1. ScBi2AlO6 [R3]: DFT (LDA) mean electronic relative permittivity 6.314, long-wavelength refractive index (mean over directions) 2.513, birefringence (extraordinary less ordinary index) -0.067
2. Cu4Zn (110) [I4/m], slab thickness = 8.2 Å: rSCAN work function 4.36 eV
3. Mg4AsBr5 [P-62m]: PET-OMAD-S+D3(BJ) (machine-learned potential) bulk modulus 32 GPa
4. SnSiO4 (110) [C222_1], slab thickness = 10.2 Å: DFT (PBEsol) ionization energy 8.37 eV
5. Pd4Se (001) [P-42_1c], slab thickness = 5.6 Å: DFT (PBEsol) work function 4.96 eV
6. face-centered cubic Pd (110), slab thickness = 5.6 Å: DFT (LDA) work function 5.35 eV; vs measured: work function = 5.07 eV ((110) face, from a review of measurements)
7. CuAu-type PtNi (110), slab thickness = 7.6 Å: DFT (PBEsol) work function 5.44 eV
8. TiS2 [P-3m1], 2D form, number of layers: 1: PBE+D3(BJ) cleavage energy 0.53 J/m²
9. SnMoO5 [P2_1/m], 2D form, 2-layer slab: vdW-DF-C09 cleavage energy 0.71 J/m²
10. Hf2TaGe4Si2 [C222]: PET-OMat-S (machine-learned potential) bulk modulus 135 GPa
11. WSiC2 [R3m], neutral Si-on-C antisite (4-fold site), 28-atom cell: DFT (PBEsol) density of states within about 0.4 eV of the Fermi level 0.442 states/eV per atom
12. CoAl6 [C2/m], (100) surface, 4.3 Å film: DFT (PBEsol) (remark: doubtful: it includes the strain energy of another functional's geometry) surface energy 1.37 J/m²
13. MgO [Fm-3m], neutral O vacancy, 32-atom cell: HSE06@PBE calculated widest gap near the Fermi level 4.188 eV, calculated gap between filled and empty levels 4.188 eV; vs measured: undoped MgO (Fm-3m): band gap = 7.8 eV (direct)
14. P-Ti3AlC, neutral C monovacancy, 35-site supercell, all Δμ = 0 relative to the elemental phases: DFT (LDA) (remark: doubtful: it includes the strain energy of another functional's geometry) formation energy 2.59 eV
15. LuIn3 [Pm-3m]: DFT (PBEsol) (remark: doubtful) mean Fermi velocity 7.275 10⁵ m/s
16. BiTe [P-3m1], S substituting for Te (site 2 of 3), 1 in 18: PBE+D3(BJ) (remark: doubtful) substitution energy -0.14 eV